Simulation summary

Formula & Space group & System & Method & Remark & Highest zone-center phonon frequency [cm-1] & measured \\
\hline
C5 Pb1 Si4 & P3m1, No. 156 & - & PET-OMat-S (machine-learned potential) & without LO-TO splitting & 900 & - \\
CdI2-type tin diselenide & - & biaxially strained by -1% in the (0001) plane & PBE+D3(BJ) & without LO-TO splitting & 246 & - \\
InGaN2 & P3m1 & - & PET-OMat-S (machine-learned potential) & without LO-TO splitting & 621 & - \\
Al2 La1 Lu1 O6 & I$\bar{4}$2m, No. 121 & - & MACE-MPA-0 (machine-learned potential) & without LO-TO splitting & 748 & - \\
SnGe3Si8 & P3m1 & - & SevenNet-l3i5 (machine-learned potential) & without LO-TO splitting & 433 & - \\
hexagonal molybdenum phosphide & - & +2% equibiaxial strain in (10$\bar{1}$0), other strain components zero & r2SCAN & without LO-TO splitting & 384 & unstrained MoP (P-6m2): highest zone-centre phonon 409 cm⁻¹ (single crystal, Raman at room temperature) \\
Ge3N4 & I-43d & - & PBEsol & without LO-TO splitting & 835 & Ge3N4 (Fd-3m): highest zone-centre phonon 854 cm⁻¹ (polycrystal, Raman) \\
Mo5 N8 W3 & Cm, No. 8 & - & PET-OMAD-S (machine-learned potential) & without LO-TO splitting & 645 & - \\
gallium telluride (GaTe) & - & atomically thin sheet & CHGNet 0.3.0 (machine-learned potential) & without LO-TO splitting & 180 & - \\
C2 Nb1 Si1 & P3m1, No. 156 & - & PBEsol & without LO-TO splitting & 715 & - \\
CoAg3Cu2Sn6 & P-3m1 & - & MACE-MPA-0 (machine-learned potential) & without LO-TO splitting & 208 & - \\
Al5 Ga1 O12 W1 & P1, No. 1 & - & SevenNet-l3i5 (machine-learned potential) & without LO-TO splitting & 847 & - \\
Bi6 Se5 Te1 & P3m1, No. 156 & - & GFN1-xTB (tight binding) & without LO-TO splitting & 218 & - \\
In1 P2 Tl1 & R3m, No. 160 & - & r2SCAN & without LO-TO splitting & 317 & - \\
Cd1 O6 Re1 Sr2 & Fm$\bar{3}$m, No. 225 & - & SevenNet-l3i5 (machine-learned potential) & without LO-TO splitting & 807 & - \\
As1 In2 P1 & P$\bar{4}$m2, No. 115 & - & GFN1-xTB (tight binding) & without LO-TO splitting & 326 & - \\